Simulation summary

## C5 N1 Si5 W1 (No. 1), middle pair
HISS results
DOS within ~0.4 eV of EF: 0.214 states/eV per atom

## ordered ZnS0.25Te0.75 (No. 1), V(Te) (q = 0) (site 1 of 3), 32-atom cell, from the pure elements
PBEsol results
energy of formation: 2.80 eV

## La2SeS3 (Imm2)
r2SCAN results
calculated electronic band gap: 1.81 eV

## Al1 In2 N3 (No. 156), V(In) (q = 0) (site 3 of 4), 36-atom cell, from the pure elements
SevenNet-l3i5 (machine-learned potential) results
energy of formation: 6.16 eV

## SrTl3 (Pm-3m), (111) surface, 14.1 Å film
PBEsol results
work function φ: 3.31 eV

## delafossite PdCoO2 (R-3m), neutral Co-on-Pd antisite, 28-atom cell
PBEsol+SOC results
DOS within ~0.4 eV of EF: 0.508 states/eV per atom
total magnetic moment per cell: 1.609 μB
maximum site-projected spin moment: 1.602 μB
maximum absolute local orbital moment: 0.238 μB

## B1 Fe2 (No. 140), Pd(Fe), 1 in 16
PBEsol results
DOS within ~0.4 eV of EF: 0.814 states/eV per atom
spin polarization P close to the Fermi level: -11.50 %
total magnetic moment per cell: 25.85 μB
maximum site-projected spin moment: 1.928 μB

## Cu1 S6 Sc5 Se2 (No. 160)
r2SCAN results
formation energy from the elements: -1.91 eV per atom

## alpha-Co (No. 194)
r²SCAN+rVV10 results
DOS within ~0.4 eV of EF: 0.831 states/eV per atom
spin polarization P close to the Fermi level: -66.97 %
maximum site-projected spin moment: 1.798 μB
lab value: ordered moment 1.71 μB (powder, for Co)

## V7Rh (I4/mmm)
r2SCAN results
volume: 13.2 Å3/atom

## Ca2Ir2InSn3 (Cm), neutral Sn interstitial, 32-atom cell, from the pure elements
PET-OMat-S (machine-learned potential) results
energy of formation: 2.26 eV

## Cl3 K2 Rb1 (No. 71)
PET-MAD-S 1.6 (machine-learned potential) results
isotropic shear modulus μ (Hill approximation): 10.85 GPa
modulus of elasticity (Hill average): 26.98 GPa
Voigt-Reuss-Hill Poisson ratio ν_VRH: 0.244

## ordered In0.5Ga0.5F3(11-20) surface (No. 148), 5.2 Å film
GAM results
remark: doubtful: it includes the strain energy of another functional's geometry
surface energy σ: 0.69 J/m²

## ZrNbRuC (P-6m2), (11-20) surface, 6.2 Å film
r2SCAN results
work function φ: 3.47 eV

## ScCuSSe (C2/m), (100) surface, 12.4 Å film
r2SCAN results
VBM depth below vacuum: 4.88 eV

## La1 Pd2 Sc1 (No. 123), V(La) (q = 0), 32-atom cell
r2SCAN results
DOS within ~0.4 eV of EF: 0.701 states/eV per atom

## Al3 Fe1 Rh2(110) surface (No. 123), 6.2 Å film
r2SCAN results
magnetization M: 0.35 μ_B/atom

## Al1 O4 P1 (No. 63), V(P) (q = 0), 48-atom cell
B3LYP results
calculated maximum gap around the Fermi energy: 3.745 eV
calculated energy gap between occupied and unoccupied states: 2.823 eV
total magnetic moment per cell: 5 μB
maximum site-projected spin moment: 1.274 μB
lab value: undoped Al1 O4 P1 (phase not stated): optical gap 8.1 eV

## C1 Cd1 N2 (No. 166), Ge(N), 12.5% Ge
r2SCAN results
unit-cell edge length a: 3.776 Å
unit cell dimension c: 14.90 Å
d_avg (doped site to nearest atom): 1.836 Å
relative variation of the volume per atom: 16.06 %

## Pb1 Y2 Zn2 (No. 127)
r2SCAN results
DOS within ~0.4 eV of EF: 0.476 states/eV per atom

## CaPd6Cu6 (C2/m), neutral Pd-on-Cu antisite (site 2 of 2), 26-atom cell, from the pure elements
SG4 results
remark: doubtful: it includes the strain energy of another functional's geometry
energy of formation: 0.20 eV

## Hf2NbSnS8 (P2/m), sheet, 2 layers
HSE06+D3(BJ) results
calculated electronic band gap: 0.00 eV

## ordered Al2Ge0.5Si0.5O5 (No. 38), V(O) (q = 0) (site 2 of 6), 48-atom cell
PBEsol results
calculated energy gap between occupied and unoccupied states: 1.986 eV

## SrAu2Ga2 (P4/nmm), neutral C interstitial, 30-atom cell, from the pure elements
r2SCAN results
energy of formation: 2.73 eV